{"compound": "orthorhombic SiS2", "space_group": "Ibam", "system": "-1.5% uniaxial strain along [010]", "method": "PBE+D3(BJ)", "lattice constant a [Å]": 5.452, "lattice constant b [Å]": 9.402, "lattice constant c [Å]": 5.523, "density [g/cm³]": 2.163, "mean distance to the nearest neighbour [Å]": 2.140, "shortest distance from Si to its first shell of neighbours [Å]": 2.140, "experiment": "SiS2 (Ibam): a = 5.564 Å (structure determination, on the paper's own axes); unstrained SiS2 (Ibam): density = 2020 kg/m³, or 2.02 g/cm³ (298 K)"}
{"compound": "L12 trinickel silicide", "system": "2.5 GPa", "method": "GGA-PBEsol", "lattice constant a [Å]": 3.449, "density [g/cm³]": 8.262, "mean distance to the nearest neighbour [Å]": 2.439, "shortest distance from Si to its first shell of neighbours [Å]": 2.439, "longest distance from Si to its first shell of neighbours [Å]": 2.439, "change in volume [%]": -1.020, "experiment": "Ni3Si (Cu3Au type, Pm-3m) at ambient pressure: a = 3.507 Å; Ni3Si (cubic, Pm-3m) at ambient pressure: density = 7.87 g/cm³ (calculated from X-ray lattice constants)"}
{"compound": "monoclinic Ga2S3", "space_group": "Cc", "method": "GGA-PBE", "lattice constant a [Å]": 11.44, "lattice constant b [Å]": 6.550, "lattice constant c [Å]": 7.126, "density [g/cm³]": 3.424, "mean distance to the nearest neighbour [Å]": 2.271, "β of the conventional cell [°]": 121.1, "experiment": "a = 11.127, b = 6.412, c = 7.038 Å (monoclinic alpha'-Ga2S3, 300 K, powder XRD, on the paper's own axes), density = 3.7 g/cm³"}
{"compound": "orthorhombic hafnium niobium oxide (HfNbO4)", "space_group": "Pmmn", "system": "+0.5% (001) biaxial strain", "method": "GGA-PBE", "lattice constant a [Å]": 3.592, "lattice constant b [Å]": 3.610, "lattice constant c [Å]": 10.36, "density [g/cm³]": 8.292, "mean distance to the nearest neighbour [Å]": 2.055, "shortest distance from O to its first shell of neighbours [Å]": 2.043}